First-principles data

| compound | space group | case | experimental value | functional | remark | result |
|---|---|---|---|---|---|---|
| tetragonal FeNi | P4/mmm, tetragonal | lattice parameters set to FePt values | unstrained Fe0.5Ni0.5 (alloy, Fm-3m): saturation moment per atom = 1.56 μB (single crystal, 300 K, disordered, volume magnetization) | LDA | - | net spin moment 1.75 μ_B/atom |
| tetragonal PbTiO3 | P4mm | +1.2% biaxial strain in the (100) plane | - | PBE | - | strain energy 1.059 meV per atom; avg. in-plane stress (+ = tension) 1.249 GPa |
| α-CsSO2F | Pnma | -1% biaxial strain in the (001) plane | - | PET-OMat-S (machine-learned potential) | - | strain energy 0.403 meV per atom; avg. in-plane stress (+ = tension) -0.260 GPa |
| hexagonal FeNbTe2Se2 | P-6m2, hexagonal | - | - | rVV10 | - | net spin moment 0.27 μ_B/atom |
| tetragonal WReO6 | I4/mmm, tetragonal | - | - | PBEsol | - | energy difference ΔE with respect to the P4/mbm ordered configuration -2.941 meV per atom |
| cubic Mo7W | Im-3m, cubic | -3% uniaxial strain parallel to [001] | - | PBE | - | electronic density of states near the Fermi level (within about 0.2 eV) 0.562 states/eV per atom |
| hexagonal WMoS2Te2 | P-6m2, hexagonal | - | - | PBE | doubtful: it includes the strain energy of another functional's geometry | E_form -0.35 eV atom⁻¹ |
| CdNaO2 | P4/mmm | - | - | PBE | - | mean atomic volume 12.7 Å³ per atom |
| hexagonal Na2MgSn | P6_3/mmc, hexagonal | - | a = 5.049, c = 10.095 Å (293 K, diffraction) | PBEsol | - | density 2.887 g/cm3; mean distance to the closest neighbouring atom 3.091 angstrom; a 5.021 angstrom; cell parameter along the c axis 9.956 angstrom; ⟨d⟩ from the Mg site to its 3 NNs 2.899 angstrom |
| cubic Ca3Pb | Pm-3m, cubic | biaxial ε∥ = -2%, (110) plane | - | WC | - | calculated band-gap energy 0.00 eV |
| IrCo2 | P-3m1 | +0.8% biaxial strain in the (0001) plane | - | PBEsol | - | a 2.630 angstrom; cell parameter along the c axis 12.06 angstrom; density 14.25 g/cm3; mean distance to the closest neighbouring atom 2.464 angstrom; distance from iridium to the closest atom in its first coordination shell 2.557 angstrom; distance from Ir to its farthest first-shell neighbor 2.727 angstrom |
| orthorhombic CdGa2Bi2 | Cmmm, orthorhombic | - | - | r2SCAN | - | density 8.309 g/cm3; mean distance to the closest neighbouring atom 2.866 angstrom; a 3.380 angstrom; length of lattice vector b 25.33 angstrom; cell parameter along the c axis 3.128 angstrom; ⟨d⟩ from the Ga site to its 8 NNs 3.068 angstrom |
| Cd3ZnS3Se | Pm | - | - | PBEsol | - | calculated Eg^dir 1.092 eV |
| cubic Na3YBr6 | Fm-3m, cubic | at p = 4 GPa | - | r2SCAN | - | a 10.61 angstrom; density 3.542 g/cm3; mean distance to the closest neighbouring atom 2.857 angstrom; distance from yttrium to the closest atom in its first coordination shell 2.680 angstrom; distance from Y to its farthest first-shell neighbor 2.680 angstrom; change in cell volume -13.33 % |
| rhombohedral Bi4S3Te3 | R3m, rhombohedral | biaxial ε∥ = +0.5%, (0001) plane | unstrained Bi2Te1.5S1.5 (alloy, R-3m): band gap = 0.2 eV (ARPES at 10-80 K) | PBE0 | - | calculated band-gap energy 1.13 eV |
| rhombohedral BiFeS3 | R3m, rhombohedral | at p = 8 GPa | - | PBE | doubtful | net spin moment 0.30 μ_B/atom |
| CdHfO3 | Pm-3m | - | - | r2SCAN | - | E_form -2.55 eV atom⁻¹ |
| orthorhombic SnGe2S3 | Immm, orthorhombic | - | - | PBE | without LO-TO splitting | maximum zone-center phonon frequency (no LO-TO splitting) 209 cm⁻¹ |
| alpha-quartz GeO2 | P3_221, trigonal | biaxial ε∥ = +1.2%, (0001) plane | unstrained GeO2 (P3121): highest zone-centre phonon = 960 cm⁻¹ (Raman) | PBE | without LO-TO splitting | maximum zone-center phonon frequency (no LO-TO splitting) 884 cm⁻¹ |
| hexagonal NaLaPd10 | P6/mmm, hexagonal | - | - | SCAN | - | electronic density of states near the Fermi level (within about 0.4 eV) 0.786 states/eV per atom |
| trigonal RuIrAgCu | P3m1, trigonal | - | - | PBE | - | ab-plane ρ × λ 5.994 10⁻¹⁶ Ω m²; product of resistivity and electron mean free path along the c direction 14.51 10⁻¹⁶ Ω m² |
| orthorhombic KYZr2O6 | Amm2, orthorhombic | - | - | PBE | doubtful | effective mass of electrons 1.24 m₀ |
| NaCl-type NaH | - | +2.4% uniaxial strain parallel to [001] | - | PBE+D3(BJ) | - | effective mass of electrons 0.47 m₀ |
| trigonal SrNi6B4 | P-3m1, trigonal | - | - | PBE | - | E_form -0.28 eV atom⁻¹ |